With LDA, we obtain for Bi substituting for Te in AgTlTe (space group Pnma) (1 in 8) a theoretical widest gap near the Fermi level of 0.261 eV and a theoretical gap between filled and empty levels of 0.000 eV.

Calculations on the (010) surface of Fe6Co5Ni (space group Cmmm) (11.9 Å film) with PBEsol yield a net moment of 2.15 μB per atom.

With PBE+D3, we obtain for a (010)-oriented surface of ordered Ge0.5Si0.5O2 (space group Cmmm, No. 65) (thickness t = 9.2 Å) an ionization potential of 7.48 eV.

With MS2, we obtain for TaMo3S4Se4 (space group P3m1, No. 156) (remark: doubtful: it includes the strain energy of another functional's geometry) an energy of formation of -0.80 eV per atom.

Calculations on a substitutional Co impurity at the Al site in LiAlO2 (space group P3m1, No. 156) (1 out of 9) with PBEsol yield a net spin moment of the cell of 3.999 μB and a largest spin moment on one atom of 2.662 μB.

Calculations on a substitutional P impurity at the Se site (next to 1 Bi and 2 Sb) in BiSbSe2Te (space group P2/m, No. 10) (x_P = 25%) with LDA yield a theoretical gap between filled and empty levels of 0.000 eV.

With LDA, we obtain for a (10-10)-oriented surface of 2H-Si (6.7 Å layer with hydrogen surface passivation) an ionization potential of 4.68 eV.

With PBE, we obtain for a substitutional P impurity at the Se site (next to 1 Cd and 3 Zn) in CdZn3S2Se2 (space group P3m1, No. 156) (x_P = 12.5%) a lattice constant a of 4.005 Å, a lattice constant c of 13.29 Å, a mean distance from the doped site to its 4 nearest neighbours of 2.390 Å and a change in volume per atom of -1.040 %.

With PBE, we obtain for Sr2ZrPbO6 (space group P4/mbm, No. 127) a volume of 14.7 Å³ per atom.

With PET-OMAD-S+D3(BJ) (machine-learned potential), we obtain for a two-dimensional (2D) nanosheet of ordered Hf0.5Zr0.5S2 (space group C2/m, No. 12) (layer number N = 1) an energy of formation of -1.55 eV per atom.

Calculations on a (010)-oriented surface of Na2LiN3O6 (space group Imm2, No. 44) (thickness t = 5.1 Å) with revPBE yield an electron affinity of 2.41 eV.

Experimentally, Cs2SnI6 (Fm-3m) has an ionisation energy of 5.94 eV (powder, 300 K, UPS). With HSE06@PBE, we obtain for a (111)-oriented surface of Cs2SnI6 (space group Fm-3m, No. 225) (thickness t = 13.9 Å) an ionization potential of 6.36 eV.

Calculations on a (100)-oriented surface of PtCuAl2 (space group P2_1, No. 4) (thickness t = 4.7 Å) with PBEsol yield a density of states within about 0.2 eV of the Fermi level of 0.344 states/eV per atom.

With r2SCAN+D3(BJ)-ATM, we obtain for Re4S3Se2Te3 (space group Cm, No. 8) (remark: doubtful: it includes the strain energy of another functional's geometry) an energy of formation of -0.20 eV per atom.

With r²SCAN, we obtain for ZnSnP2 (space group Fdd2, No. 43) a volume of 22.6 Å³ per atom.

Calculations on the (110) surface of L10 MnGa (space group P4/mmm) (11.3 Å film) with PBEsol yield a mean distance to the nearest neighbour of 2.586 Å, a distance between the film's outermost nuclei of 9.827 Å and a shortest distance between two atoms of 2.554 Å.

With TPSS, we obtain for O substituting for S in ZrSiS (space group P4/nmm) (1 in 8) a theoretical gap between filled and empty levels of 0.000 eV.

When SnO (P4/nmm) is measured, the ionisation energy is 4.65 eV (film, p-type, measured in air, photoelectron spectroscopy in air). Calculations on a sheet of SnO (space group Pmn21) (3 layers) with rVV10 yield an ionization potential of 5.14 eV.

In experiments on NbCo3 (phase not stated), the formation enthalpy is -14.1 kcal/mol (298 K). With MACE-MPA-0 (machine-learned potential), we obtain for L12 NbCo3 an energy of formation of -0.15 eV per atom.

With MACE-MPA-0 (machine-learned potential), we obtain for a neutral Hf vacancy defect in Hf2Zr2C3N (space group R-3m, No. 166) (relative to the pure elements, supercell of 32 atoms) a defect formation energy of 6.22 eV.

With PBE, we obtain for a substitutional C impurity at the N site (site 3 of 8) in SnGeSi4N8 (space group Pm, No. 6) (1 out of 16) a lattice constant a of 7.892 Å, a lattice constant b of 3.057 Å, a lattice constant c of 7.962 Å, a mean distance from the doped site to its 3 nearest neighbours of 1.845 Å and a change in volume per atom of 1.676 %.

With PBE, we obtain for TaMoN2 (space group P-3m1, No. 164) a bulk modulus of 335 GPa.

With r²SCAN, we obtain for Ga2AlSb3 (space group C2221) a lattice constant a of 6.148 Å, a lattice constant b of 18.45 Å and a lattice constant c of 6.149 Å.

Calculations on Mg6P3Br2Cl (space group R32) with GLLB-SC yield a hole mass (harmonic mean over directions) of 0.788 m_e.

With LDA, we obtain for Sn2SiGeO8 (space group Imm2, No. 44) a volume of 10.2 Å³ per atom.

Calculations on a substitutional N impurity at the O site (next to 3 Mg and 3 Zn) in ordered Mg0.5Zn0.5O (space group R-3m, No. 166) (1 out of 16) with PBE (remark: doubtful) yield a net spin moment of the cell of 1 μB.

Calculations on neutral interstitial H in rhombohedral graphite (C) (space group R-3m, No. 166) (referenced to the elemental phases, 32 atoms per supercell, biaxial ε∥ = -0.75% in (0001)) with MACE-MPA-0 (machine-learned potential) (remark: doubtful: it includes the strain energy of another functional's geometry) yield a defect formation energy of 0.67 eV.

With PW91, we obtain for a (100)-oriented surface of AlB2N3 (space group I-4m2, No. 119) (thickness t = 6.8 Å) (remark: doubtful: it includes the strain energy of another functional's geometry) a surface energy of 2.03 J/m².

Calculations on a (010)-oriented surface of M'-YTaO4 (thickness t = 5.4 Å) with AM05 yield an ionization potential of 7.44 eV.

Calculations on a (11-20)-oriented surface of Cd3S2Se (space group P3m1, No. 156) (thickness t = 8.5 Å) with PET-MAD-S 1.6 (machine-learned potential) yield a surface energy of 0.40 J/m².

With r²SCAN, we obtain for a (010)-oriented surface of YPb2TaO6 (space group Amm2, No. 38) (thickness t = 6.2 Å) a theoretical smallest direct gap of 3.783 eV.

Calculations on a (11-20)-oriented surface of ordered In0.5Sc0.5N (space group P3m1, No. 156) (thickness t = 3.5 Å) with PBE yield an ionization potential of 4.50 eV.